Computed values

hybrid DFT (HSE06) gives InGa2AlP4 (space group Amm2) a calculated minimum direct band gap of 2.160 eV.
optB86b-vdW predicts that Pb2InO3F (space group P4/nmm) has a calculated minimum direct band gap of 2.234 eV.
DD-r²SCANH gives CaHf2O6Pb (space group Imm2) a calculated minimum direct band gap of 5.325 eV.
r²SCAN+D3(BJ) predicts that CaF6Rb2Zn (space group Fm-3m) (lattice fixed to that of Rb2CaCdF6) has a calculated minimum direct band gap of 6.337 eV.
r²SCAN+D3(BJ) predicts that AsK2Li (space group R3m) (lattice fixed to that of K2LiP) has a calculated minimum direct band gap of 0.781 eV.
DD-RSH-CAM+SOC predicts that Ca2S4Th (space group Cmmm) has a calculated minimum direct band gap of 4.172 eV.
CAM-B3LYP gives Hg3MgSe4 (space group R3m) a calculated minimum direct band gap of 2.815 eV.
DFT-PBEsol predicts that Ca2SeTe (space group R-3m) has a calculated minimum direct band gap of 2.302 eV.
HISS gives AlF6Sb (space group R-3) a calculated minimum direct band gap of 6.692 eV.
HISS gives chalcopyrite CuInTe2 a calculated minimum direct band gap of 1.486 eV. In the lab, CuInTe2 (I-42d) shows a band gap of 1.0 eV.
r²SCAN0 gives ordered In0.4Al0.6P (space group I-4m2) (lattice fixed to that of In2Al3As5) a calculated minimum direct band gap of 2.972 eV.
B3LYP predicts that lonsdaleite Ge has a calculated minimum direct band gap of 0.878 eV.
hybrid DFT (HSE06) gives Cd2O3Zn (space group Cc) (pressure: 2.5 GPa) a calculated minimum direct band gap of 1.282 eV.
LC-ωPBE predicts that O6Ra2SnZr (space group Fm-3m) ((001) biaxial strain, ε = +1%) has a calculated minimum direct band gap of 11.06 eV.
hybrid DFT (HSE06) gives Sn2Ge3SiN8 (space group R3m) (-1.5% uniaxial strain along [0001]) a calculated minimum direct band gap of 2.942 eV.
evGW@r²SCAN predicts that HfPtS2Se2 (space group C2/m) has a calculated minimum direct band gap of 1.599 eV.